Calculated properties

* BeAl2SiN4 (space group I-42m): r²SCAN+rVV10 magnetization M 0.00 μB per atom
* Ti3Ta18Nb3Hg5Cd (space group Cm): DFT-r2SCAN site magnetic moment (max.) 0.86 Bohr magnetons, magnetisation μ_0M 0.00 T, absolute spin polarisation at the Fermi level 0.00 %, FM stabilisation energy against the most favourable competing order -7 meV per magnetic atom
* Mg5Zn2O7 (space group R-3m): DFT-HSE06 magnetization M 0.00 μB per atom
* Fe5ZnB2 (space group I4/mcm), (114) surface plane: DFT-r2SCAN work function φ 4.42 eV
* CaY2PN4F (space group I4/mcm): DFT-r2SCAN ΔH_f -1.96 eV per atom
* PbGeO4 (space group I41/a), (001) surface: DFT-r2SCAN specific surface energy 0.77 J m⁻²
* ThScCu4 (space group F-43m), (331) surface: DFT-r2SCAN specific surface energy 1.41 J m⁻²
* CsTi2Ir8Sb2 (space group P4/mmm): DFT-r2SCAN mean atomic volume 19.4 Å³/atom
* manganese ditelluride (space group P-3m1): r²SCAN+U modulus of elasticity in shear 9 GPa, modulus of elasticity 24 GPa
* LiPt5Cu3 (space group P-3m1), (0001) surface plane: RPBE E_ads(O) from RPBE 1.97 eV
* tetragonal dimolybdenum boride (space group I4/mcm), (103) surface plane: DFT-r2SCAN work function φ 4.36 eV
* Cu2NS4 (space group C2/m): r²SCAN+rVV10 mean atomic volume 17.2 Å³/atom
* TlOsO4 (space group I4_1/a): DFT-r2SCAN calculated band gap E_g 0.00 eV
* Ba7V4O17 (space group R-3m), (01-12) surface plane: DFT-r2SCAN ionization potential 6.38 eV
* NiPt (space group I4_1/amd): DFT-r2SCAN theoretical density 16.03 g/cm³, energy above the convex hull of competing phases 39 meV/atom, cohesive energy 5.26 eV per atom, total density of states (TDOS) at E_F 1.05 per eV per atom
* Ti3VC3N (space group I4_132): DFT-PBEsol bulk modulus B_0 292 GPa
* lead(II) selenite (space group P2_1/m): r²SCAN+rVV10 mean atomic volume 15.5 Å³/atom; vs experiment: volume 16.00 Å³/atom (diffraction)
* CaSnSe2 (space group Imma): r²SCAN+rVV10 ΔH_f -1.38 eV per atom
* RbLiO (space group Pnma): DFT-HSE06 calculated E_g^dir 3.84 eV, calculated energy gap including spin-orbit interaction 3.79 eV, theoretical density 3.52 g/cm³, energy above the convex hull of competing phases -5 meV/atom
* BaZnGe (space group P63/mmc): DFT-r2SCAN calculated band gap E_g 0.00 eV
* L10 iron platinum, (100) surface plane: DFT-r2SCAN specific surface energy 2.26 J m⁻²
* clinopyroxene ZnSiO3 (space group C2/c): DD-RSH-CAM with spin-orbit coupling calculated excess of the smallest direct bandgap over the fundamental bandgap at the DD-RSH-CAM level 0.15 eV
* NbZnAl2 (space group P4/mmm): DFT-r2SCAN modulus of elasticity in shear 87 GPa, modulus of elasticity 215 GPa
* CuBS2 (space group I-42d): DFT-HSE06 ΔH_f -0.46 eV per atom